Simulation summary

Task: estimate the r2SCAN meta-GGA result for CdTe.
Answer: mean atomic volume 35.2 Å³/atom
Measurements on CdTe (F-43m) find a volume of 34.01 Å³/atom (diffraction).

Task: estimate the r2SCAN meta-GGA result for ordered CdSe₀.₈₇₅S₀.₁₂₅ [F4̄3m, No. 216].
Answer: mean atomic volume 28.4 Å³/atom

Q: What does vdW-DF3-opt2 give for Th₂PI₂ [P3̄m1, No. 164]?
A: The mean atomic volume is 32.2 Å³/atom.

Task: estimate the r2SCAN meta-GGA result for YAsO₃ [P2₁/m, No. 11].
Answer: mean atomic volume 12.6 Å³/atom